B1 lithium fluoride by DFT-r2SCAN -> lattice parameter a 3.990 Å; vs experiment: a = 4.026 Å (cubic, 298 K, asymmetric X-ray film method)
titanite (calcium titanium silicate) in C2/c by HSE06+D3 -> lattice parameter a 6.505 Å, unit-cell parameter b 8.631 Å, cell length c 6.967 Å, angle between the a and c axes 113.64 deg
Cs2CO3 in P21/c by DFT-r2SCAN -> lattice parameter a 6.105 Å, unit-cell parameter b 10.106 Å, cell length c 8.301 Å, angle between the a and c axes 97.15 deg
LiZnPO4 in Cc by PBE0 -> lattice parameter a 17.313 Å, unit-cell parameter b 9.781 Å, cell length c 17.205 Å, angle between the a and c axes 111.00 deg
Ho-211 (BaHo$_2$CuO$_5$) by DFT-HSE06 -> lattice parameter a 12.093 Å, unit-cell parameter b 5.628 Å, cell length c 7.119 Å; vs experiment: a = 12.182, b = 5.663, c = 7.134 Å (diffraction, on the paper's own axes)
half-Heusler yttrium platinum antimonide by HSE06+D3 -> lattice parameter a 6.460 Å; vs experiment: a = 6.532 Å (powder)
Tl6SeI4 in P4/mnc by HSEsol -> lattice parameter a 9.118 Å, cell length c 9.684 Å; vs experiment: a = 9.18, c = 9.68 Å
monoclinic Bi$_3$O$_4$Cl in C2/c by revPBE+D3 -> lattice parameter a 19.120 Å, unit-cell parameter b 5.687 Å, cell length c 5.695 Å, angle between the a and c axes 107.04 deg
FeSi2 in Cmce by DFT-HSE06 -> lattice parameter a 9.779 Å, unit-cell parameter b 7.650 Å, cell length c 7.728 Å; vs experiment: a = 9.879, b = 7.799, c = 7.839 Å (on the paper's own axes)
pyrite-type nickel diselenide in Pa$\bar{3}$ by HSEsol -> lattice parameter a 5.993 Å; vs experiment: a = 5.973 Å (C2)
monoclinic neodymium dititanate in P2$_1$ by r²SCAN+rVV10 -> lattice parameter a 7.663 Å, unit-cell parameter b 5.472 Å, cell length c 13.030 Å, angle between the a and c axes 98.53 deg; vs experiment: a = 7.675, b = 5.466, c = 13.005 Å (monoclinic layered perovskite, ceramic, X-ray diffraction, on the paper's own axes)
orthorhombic BiMg$_2$VO$_6$ in Pnma by r²SCAN+D4 -> lattice parameter a 12.175 Å, unit-cell parameter b 5.437 Å, cell length c 7.886 Å
orthorhombic CsCu$_2$I$_3$ in Cmcm by DFT-PBEsol -> lattice parameter a 10.013 Å, unit-cell parameter b 13.108 Å, cell length c 6.122 Å; vs experiment: a = 10.505, b = 13.147, c = 6.072 Å (diffraction, on the paper's own axes)
chalcopyrite AGS by BLYP -> lattice parameter a 5.901 Å, cell length c 10.838 Å; vs experiment: a = 5.743, c = 10.26 Å (chalcopyrite)
CaTaO2N in Pmc21 by revPBE+D3 -> lattice parameter a 7.792 Å, unit-cell parameter b 5.551 Å, cell length c 5.662 Å
rhombohedral antimony triiodide by r²SCAN-L -> lattice parameter a 7.606 Å, cell length c 21.532 Å; vs experiment: a = 7.466, c = 20.89 Å (BiI3 type, rhombohedral, hexagonal axes)
B20 PtAl by LAK -> lattice parameter a 4.905 Å; vs experiment: a = 4.863 Å (FeSi type, powder XRD with LaB6 standard)
UO2 in Fm-3m by DFT-r2SCAN -> lattice parameter a 5.469 Å; vs experiment: a = 5.468 Å (powder, X-ray diffraction)
otavite (cadmium carbonate) by r²SCANh -> lattice parameter a 4.929 Å, cell length c 16.287 Å; vs experiment: a = 4.923, c = 16.287 Å (calcite type)
orthorhombic La$_2$ZrS$_5$ in Pnma by SCAN -> lattice parameter a 11.582 Å, unit-cell parameter b 8.218 Å, cell length c 7.439 Å; vs experiment: a = 11.478, b = 8.201, c = 7.38 Å (100 K, diffraction, on the paper's own axes)
tetragonal TiRh by SCAN -> lattice parameter a 2.924 Å, cell length c 3.405 Å; vs experiment: a = 2.988, c = 3.35 Å (diffraction)
LaB6 in Pm-3m by optB88-vdW -> lattice parameter a 4.155 Å; vs experiment: a = 4.157 Å (diffraction)
rutile-type chromium dioxide by DFT-PBEsol -> lattice parameter a 4.392 Å, cell length c 2.887 Å; vs experiment: a = 4.421, c = 2.916 Å (rutile)
orthorhombic BaAg$_2$SnS$_4$ in I222 by DFT (LDA) -> lattice parameter a 6.714 Å, unit-cell parameter b 6.969 Å, cell length c 7.962 Å; vs experiment: a = 6.885, b = 7.122, c = 8.136 Å (single crystal, single-crystal X-ray diffraction, on the paper's own axes)
orthorhombic Sr$_4$V$_2$O$_4$(Se$_2$O$_5$)(SeO$_3$)$_4$ in Fdd2 by vdW-DF2 -> lattice parameter a 12.446 Å, unit-cell parameter b 25.857 Å, cell length c 13.173 Å; vs experiment: a = 12.158, b = 25.161 Å (single crystal, 296 K, single-crystal X-ray diffraction, on the paper's own axes)
tetragonal selenium(IV) oxide (SeO$_2$) in P4$_2$/mbc by DFT-r2SCAN -> lattice parameter a 8.441 Å, cell length c 5.092 Å; vs experiment: a = 8.35, c = 5.05 Å (tetragonal)
rocksalt europium(II) telluride in Fm$\bar{3}$m by DFT-PBE -> lattice parameter a 6.522 Å; vs experiment: a = 6.598 Å (298.15 K)
magnesium aluminum oxide spinel in Fd$\bar{3}$m by DFT-PBEsol -> lattice parameter a 8.106 Å; vs experiment: a = 8.086 Å (spinel)
Sc5Ge3 in P63/mcm by DFT-HSE06 -> lattice parameter a 7.932 Å, cell length c 5.896 Å; vs experiment: a = 7.94, c = 5.88 Å (hexagonal)
CsCl-type ScCu by DFT-r2SCAN -> lattice parameter a 3.237 Å; vs experiment: a = 3.257 Å (experimental lattice constant quoted from earlier work)
monoclinic rubidium carbonate (Rb$_2$CO$_3$) in P2$_1$/c by vdW-DF2 -> lattice parameter a 6.009 Å, unit-cell parameter b 10.392 Å, cell length c 7.248 Å, angle between the a and c axes 98.30 deg
olivine-type Tm$_2$ZnS$_4$ by BLYP -> lattice parameter a 13.601 Å, unit-cell parameter b 7.903 Å, cell length c 6.387 Å; vs experiment: a = 13.308, b = 7.769, c = 6.285 Å (diffraction, on the paper's own axes)